stannite Cu₂CoSiS₄, +1.6% equibiaxial strain in (001) | DFT (PBEsol) | atomic volume: 17.0 A^3/atom; vs measured: unstrained Cu2CoSiS4 (I-42m): volume 17.87 Å³/atom (diffraction)
tetragonal MgSn<sub>3</sub>O<sub>4</sub> [P4mm, No. 99] | PBE+D3(BJ) | atomic volume: 17.3 A^3/atom
trigonal SnGe<sub>3</sub> [P-3m1, No. 164], biaxial ε<sub>∥</sub> = -0.8%, (0001) plane | RPBE | atomic volume: 27.3 A^3/atom
cubic TaIr<sub>2</sub>Ag [Fm-3m, No. 225] | PET-OMat-S (machine-learned potential) | atomic volume: 16.0 A^3/atom
Sr2SnTiO6 [Pmm2] | SevenNet-l3i5 (machine-learned potential) | atomic volume: 13.2 A^3/atom
MgCd2ZnS4 [P3m1], P3m1 order with 10% unlike pairs | MACE-MPA-0 (machine-learned potential) | atomic volume: 24.0 A^3/atom
trigonal GaAl<sub>5</sub>P<sub>3</sub>As<sub>3</sub> [P3m1, No. 156], biaxial ε<sub>∥</sub> = +2%, (0001) plane | DFT (r2SCAN) | atomic volume: 22.3 A^3/atom
B20 RuSi, at 6 GPa | DFT (PBEsol) | atomic volume: 12.6 A^3/atom
trigonal Ba<sub>2</sub>TiVS<sub>6</sub> [P-3m1, No. 164], biaxial ε<sub>∥</sub> = +0.75%, (11-20) plane | CHGNet 0.3.0 (machine-learned potential) | atomic volume: 23.0 A^3/atom
monoclinic In<sub>4</sub>Ga<sub>4</sub>P<sub>5</sub>As<sub>3</sub> [Cm, No. 8], Cm chemical order, 50% hetero-pairs | DFT (PBE) | atomic volume: 24.6 A^3/atom
monoclinic Sc<sub>5</sub>AlN<sub>6</sub> [C2/m, No. 12] | DFT (PBEsol) | atomic volume: 10.8 A^3/atom
hexagonal Pt<sub>2</sub>Si [P6<sub>3</sub>/mmc, No. 194], at 12 GPa | LAK | atomic volume: 14.5 A^3/atom; vs measured: Pt2Si (I4/mmm) at ambient pressure: volume 15.49 Å³/atom (diffraction)
monoclinic TaNbMo<sub>2</sub>Ir<sub>4</sub>Si<sub>4</sub> [Pm, No. 6], biaxial ε<sub>∥</sub> = -0.8%, (001) plane | DFT (PBEsol) | atomic volume: 14.2 A^3/atom
hexagonal RbAg<sub>4</sub>In<sub>6</sub> [P-6m2, No. 187], at 2 GPa | DFT (PBEsol) | atomic volume: 22.5 A^3/atom
tetragonal MgZn<sub>3</sub>O<sub>4</sub> [I-42m, No. 121], biaxial ε<sub>∥</sub> = -1.5%, (100) plane | DFT (r2SCAN) | atomic volume: 11.7 A^3/atom
TiO2 [P6422] | GFN1-xTB (tight binding) | atomic volume: 17.0 A^3/atom; vs measured: TiO2 (P42/mnm): volume 10.39 Å³/atom (300 K, diffraction)
orthorhombic W<sub>2</sub>Nb<sub>2</sub>Si<sub>3</sub>Ge [Pmm2, No. 25] | BLYP (remark: doubtful: it relaxed to a cell whose proportions differ from the given one's by over 8%) | atomic volume: 16.8 A^3/atom
hexagonal VB<sub>2</sub>, [1-100] axis strained uniaxially by +0.8% | DFT (PBE) | atomic volume: 7.9 A^3/atom; vs measured: unstrained VB2 (P6/mmm): volume 7.82 Å³/atom (diffraction)
CuPt [P4/mmm], at 4.5 GPa | CHGNet 0.3.0 (machine-learned potential) | atomic volume: 13.6 A^3/atom
trigonal CoAg<sub>2</sub>Al<sub>3</sub> [P3m1, No. 156] | MACE-MPA-0 (machine-learned potential) | atomic volume: 15.2 A^3/atom
zinc-blende GaBi [F-43m, No. 216], [001] axis strained uniaxially by -1.6% | PBEsol+D3(BJ) | atomic volume: 30.4 A^3/atom
trigonal InGaSbAs [P3m1, No. 156] | SevenNet-l3i5 (machine-learned potential) | atomic volume: 30.2 A^3/atom
rhombohedral Hf<sub>2</sub>Zr<sub>2</sub>C<sub>3</sub>N [R3m, No. 160], [0001] axis strained uniaxially by -0.75% | DFT (PBE) | atomic volume: 12.6 A^3/atom
trigonal HfTe<sub>2</sub> [P-3m1, No. 164], biaxial ε<sub>∥</sub> = +1.2%, (0001) plane | PBE+D3(BJ) | atomic volume: 29.1 A^3/atom
rhombohedral LiBiO<sub>3</sub> [R-3, No. 148] | DFT (PBEsol) | atomic volume: 12.5 A^3/atom
cubic Cd<sub>2</sub>Ta<sub>2</sub>O<sub>7</sub> [Fd-3m, No. 227], biaxial ε<sub>∥</sub> = -3%, (001) plane | CHGNet 0.3.0 (machine-learned potential) | atomic volume: 12.8 A^3/atom; vs measured: unstrained Cd2Ta2O7 (Fd-3m): volume 12.71 Å³/atom (diffraction)
InGaO3 [R32], +1.2% biaxial strain in the (0001) plane | RPBE | atomic volume: 12.3 A^3/atom; vs measured: unstrained InGaO3 (P63/mmc): volume 11.42 Å³/atom (diffraction)
trigonal Nb<sub>2</sub>SSe<sub>3</sub> [P3m1, No. 156] | GFN1-xTB (tight binding) | atomic volume: 17.2 A^3/atom
orthorhombic Sn<sub>2</sub>ZrTiO<sub>6</sub> [Pmm2, No. 25] | DFT (PBEsol) | atomic volume: 13.5 A^3/atom
cubic CaTiO3 [Pm-3m], started as Pm-3m | DFT (r2SCAN) | atomic volume: 11.5 A^3/atom; vs measured: CaTiO3 (Pnma): volume 11.18 Å³/atom (298 K, diffraction)
monoclinic Co<sub>2</sub>Al<sub>5</sub> [C2/m, No. 12], biaxial ε<sub>∥</sub> = +0.8%, (100) plane | PET-OMAD-S (machine-learned potential) | atomic volume: 13.5 A^3/atom; vs measured: unstrained Co2Al5 (P63/mmc): volume 13.67 Å³/atom (diffraction)
tetragonal AgCoAl [I4mm, No. 107], biaxial ε<sub>∥</sub> = +3%, (001) plane | MACE-MPA-0 (machine-learned potential) | atomic volume: 14.3 A^3/atom